Compound, Symmetry, System, observed, Method, Remark, Result
Li2Ti6O13 (lithium hexatitanate), "C2/m, No. 12", "point defect Ta_Ti (site 2 of 3), on 1 of 12 sublattice sites", undoped Li2Ti6O13 (C2/m): band gap = 3.52 eV (powder), DFT-PBEsol, -, computed widest gap in the density of states around EF 3.135 eV; computed ε(lowest unoccupied) − ε(highest occupied) 0.000 eV
Sb2Se2Te, "R-3m, No. 166", "point defect Ga_Sb, on 1 of 26 sublattice sites", -, HSE06+D3(BJ), -, computed widest gap in the density of states around EF 0.685 eV; computed ε(lowest unoccupied) − ε(highest occupied) 0.685 eV
pyrite-type SnN2, -, "point defect V_N⁰, 24 atoms per supercell", -, DFT-r2SCAN, doubtful, computed widest gap in the density of states around EF 0.501 eV
Mg3Pb4Se7, "C2/m, No. 12", "point defect H_i⁰, 42 atoms per supercell", -, DFT-PBEsol, -, computed widest gap in the density of states around EF 0.853 eV; computed ε(lowest unoccupied) − ε(highest occupied) 0.000 eV
InSbTe2, R3m, "Se substituting for Te (site 1 of 2), 1 in 14", -, DFT-HSE06, -, computed widest gap in the density of states around EF 0.271 eV; computed ε(lowest unoccupied) − ε(highest occupied) 0.271 eV
AgHg2AlSe4, "I-42m, No. 121", "point defect Ga_Hg, on 1 of 8 sublattice sites", -, DFT-HSE06, -, computed widest gap in the density of states around EF 0.882 eV; computed ε(lowest unoccupied) − ε(highest occupied) 0.000 eV
In2GaP2As, "Pm, No. 6", -, -, revM06, -, computed widest gap in the density of states around EF 2.577 eV; computed ε(lowest unoccupied) − ε(highest occupied) 2.577 eV
Sn7ZnO8, Amm2, "neutral Sn vacancy (site 5 of 5), 32-atom cell", -, HSE06+D3(BJ), -, computed widest gap in the density of states around EF 1.198 eV; computed ε(lowest unoccupied) − ε(highest occupied) 0.222 eV
Nb4AsP3, "Pc, No. 7", -, -, DFT-HSE06, -, computed widest gap in the density of states around EF 0.289 eV
tetragonal lead titanium oxide, "P4mm, No. 99", -, -, DFT-HSE06, -, computed widest gap in the density of states around EF 3.208 eV; computed ε(lowest unoccupied) − ε(highest occupied) 3.208 eV
NaGaGeO4, "I-4, No. 82", "point defect Al_Ga, on 1 of 5 sublattice sites", -, DFT-HSE06, -, computed widest gap in the density of states around EF 5.351 eV; computed ε(lowest unoccupied) − ε(highest occupied) 5.351 eV
LaTa3O9, "Pnma, No. 62", "point defect La_i⁰, 52 atoms per supercell", undoped LaTa3O9 (perovskite): band gap = 3.87 eV, MS0, -, computed widest gap in the density of states around EF 2.906 eV; computed ε(lowest unoccupied) − ε(highest occupied) 0.000 eV